Simulation summary

| Compound | Space group | System | Method | Remark | Result | experimental value |
|---|---|---|---|---|---|---|
| NiCuO2 (100) surface | C2/m, no. 12 | 9.7 Å film | r2SCAN+rVV10 | doubtful | surface energy 1.03 J m⁻² | - |
| CoPS | Pmn21 | (010) surface, 17.5 Å film | r²SCAN | - | E_vac − EF 5.19 eV | - |
| Ni3Sr2 | - | (110)-oriented slab, about 9 Å thick, with La for the outermost Sr | HSE | - | E_vac − EF 2.93 eV | - |
| MoRuAl4 | Cmmm | - | WC | doubtful: it includes the strain energy of another functional's geometry | ΔHf -0.34 eV per atom | - |
| InAsO4 | Cmcm | Sn substituting for In, 1 in 8 | r²SCAN | - | substitutional energy 1.48 eV | - |
| HfCu2P2 (11-20) surface | P-3m1, no. 164 | 9.4 Å film | vdW-DF2 | - | theoretical band-gap energy 0.00 eV | - |
| SrRhZn | P4/nmm | (100) surface, 4.5 Å film | r²SCAN | - | E_vac − EF 2.92 eV | - |
| ordered Hg0.25Zn0.75S | Pm, no. 6 | As dopant on a S site (site 5 of 8), 1 in 16 | HSE | doubtful: a missing or small moment may come from starting with too little spin, or none | theoretical maximum gap around the Fermi energy 1.462 eV; theoretical electronic gap between occupied and empty levels 0.000 eV; total spin magnetic moment of the cell 0.000 μB; maximum spin magnetic moment on a single atom 0.000 μB | - |
| SnGe2 | I41/amd | - | PET-MAD-S 1.6 (machine-learned potential) | - | volume 27.0 A^3/atom | - |
| AlWTi2 | P4/mmm, no. 123 | Ga dopant on an Al site, 1 in 8 | r²SCAN | - | substitutional energy -0.18 eV | - |
| Ga2Cu3Pd4 | P-3m1, no. 164 | - | LDA | - | electronic density of states near the Fermi level (within about 0.2 eV) 0.237 states/eV per atom | - |
| Ba3GeO | I4/mcm, no. 140 | - | r2SCANh | - | theoretical band-gap energy 0.51 eV | Ba3GeO (Pnma): optical gap = 0.58 eV (at an unstated temperature, by diffuse reflectance, on a polycrystal) |
| Sc6SiSe5 (010) surface | C2/m, no. 12 | 11.5 Å film | HSE | - | electronic density of states near the Fermi level (within about 0.2 eV) 0.420 states/eV per atom | - |
| InTi3 (001) surface | Pmmn, no. 59 | 10.5 Å film | HSE | - | electronic density of states near the Fermi level (within about 0.2 eV) 0.643 states/eV per atom | - |
| Mg3V2O8 | Cmce | Hf substituting for V, 1 in 4 | N12 | - | substitutional energy -0.10 eV | - |
| TaSrNO2 | P4mm, no. 99 | neutral Ta vacancy, 30-atom cell | EV93 | doubtful: the moment doesn't fit the electron count, so bands are partly filled on this k-mesh | total spin magnetic moment of the cell 1.957 μB; maximum spin magnetic moment on a single atom 1.624 μB | - |
| PtTeCl2 | P21/m, no. 11 | Sb dopant on a Pt site, 1 in 8 | rVV10 | - | total spin magnetic moment of the cell 1 μB; maximum spin magnetic moment on a single atom 0.181 μB | - |
| Ti6CN2 | P42/mnm | As substituting for N, 1 in 8 | vdW-DF2 | doubtful: it includes the strain energy of another functional's geometry | substitutional energy 4.55 eV | - |
| ordered AlP0.4Sb0.6 (100) surface | I-4m2, no. 119 | 8.3 Å film | HSE12s | doubtful: it includes the strain energy of another functional's geometry | surface energy 0.68 J m⁻² | - |
| V7Rh | Im-3m | Au substituting for Rh, 1 in 4 | GGA-PBEsol | - | substitutional energy 1.13 eV | - |
| Al2SrP2 | P63/mmc, no. 194 | Ga dopant on an Al site, 1 in 12 | r²SCAN | - | substitutional energy 0.14 eV | - |
| In2AuPd8 (110) surface | C2/m, no. 12 | 7.7 Å film | GGA-PBEsol | - | surface energy 1.73 J m⁻² | - |
| FeCa3N3 | P63/m, no. 176 | neutral Fe vacancy, 28-atom cell | BEEF-vdW | - | electronic density of states near the Fermi level (within about 0.4 eV) 0.390 states/eV per atom; spin polarization near EF 5.19 %; total spin magnetic moment of the cell 1.228 μB; maximum spin magnetic moment on a single atom 1.624 μB | - |
| Mo6V | R-3m, no. 166 | - | r2SCAN+SOC | - | theoretical band-gap energy 0.00 eV | - |